Calculated properties

1. CaO3Pd (R-3, no. 148): HSE06 theoretical minimum direct band gap 3.125 eV
2. LiO (C2/m, no. 12), at 6 GPa: HSE06 theoretical minimum direct band gap 5.352 eV; vs experimental value: LiO (P63/mmc) at ambient pressure: optical gap 3.0 eV (powder, 295 K, UV/Vis diffuse reflectance)